r2SCAN gives strontium molybdate(IV) [Pnma, orthorhombic] a volume of 12.6 Å³ per atom.
r2SCAN predicts that CdSe [Fm-3m] has a volume of 23.0 Å³ per atom. Measurements on CdSe (P63mc) find a volume of 28.05 Å³/atom (diffraction).
r2SCAN gives Ba2Bi4Cd3 [Cmce, orthorhombic] a volume of 32.3 Å³ per atom.
r2SCAN gives Al7F48NiSc8 [R-3, rhombohedral] a volume of 13.0 Å³ per atom.